DFT results

When Pb3S2Se (space group I4/mmm) (+1% biaxial strain in the (001) plane) is calculated with PET-OMat-S (machine-learned potential), the strain-induced change in total energy is 2.204 meV/atom and the average in-plane stress (σ_xx + σ_yy)/2 (tensile > 0) is 1.228 GPa.
When spinel CoFe2O4 (space group Fd-3m, cubic) is calculated with PBEsol (remark: doubtful), the E_f is -1.2 eV/atom. When CoFe2O4 (Fd-3m) is measured, the formation enthalpy is -1088.7 kJ/mol (cubic, 298 K).
When orthorhombic Na5LiS6 (space group Amm2, orthorhombic) is calculated with PET-OMat-S+D3(BJ) (machine-learned potential) (remark: without LO-TO splitting), the ω_max(Γ) is 455 1/cm.
We ran PBE+D3(BJ) on orthorhombic LiGaBr4 (space group Cmmm, orthorhombic) and found that its E_f is -1.2 eV/atom.
When orthorhombic Mn2CoO3 (space group Immm, orthorhombic) (-2.4% (001) biaxial strain) is calculated with PBEsol, the atomic volume is 10 Å³ per atom.
When trigonal MgAl2HfO6 (space group P-3m1, trigonal) is calculated with MACE-MPA-0 (machine-learned potential), the E_f is -3.1 eV/atom.
When tetragonal ordered K0.5Rb0.5H (space group P4/mmm, tetragonal) is calculated with vdW-DF-C09, the harmonic mean of the directional hole effective masses is 0.454 mₑ, the G_Hill is 12.33 GPa, the VRH Young's modulus is 29.55 GPa, the C11 is 57.20 GPa and the C12 is -4.28 GPa.
We ran r2SCAN on orthorhombic FeCoPtNi (space group Pmmm, orthorhombic) and found that its average DOS within approximately ±0.2 eV of the Fermi level is 0.460 states/eV per atom, its average v_F is 4.633 10⁵ m/s, its spin polarization P close to the Fermi level is -37.14 % and its largest atomic spin magnetic moment is 3.131 Bohr magnetons.
We ran PBEsol on perovskite BaZrS3 (space group Pnma, orthorhombic) (-3% (010) biaxial strain) and found that its calculated E_g (direct) is 0.666 eV. Experimentally, unstrained BaZrS3 (Pnma) has a band gap of 1.92 eV (single crystal, 295 K, band-to-band photoluminescence).
We ran PBEsol on rhombohedral CdSiN2 (space group R3m, rhombohedral) and found that its ρ is 5.766 g/cc, its average nearest-neighbor distance ⟨d_NN⟩ is 1.833 Å, its a is 3.133 Å, its lattice parameter c is 17.13 Å and its mean bond length between the Cd site and its 4 nearest neighbours is 2.182 Å.
When SiSn (space group P63mc) (-0.5% biaxial strain in the (0001) plane) is calculated with TPSS (remark: without LO-TO splitting), the ω_max(Γ) is 344 1/cm.
When FePt2Ni (space group Cmmm) (+2% biaxial strain in the (001) plane) is calculated with PBEsol, the atomic volume is 13 Å³ per atom.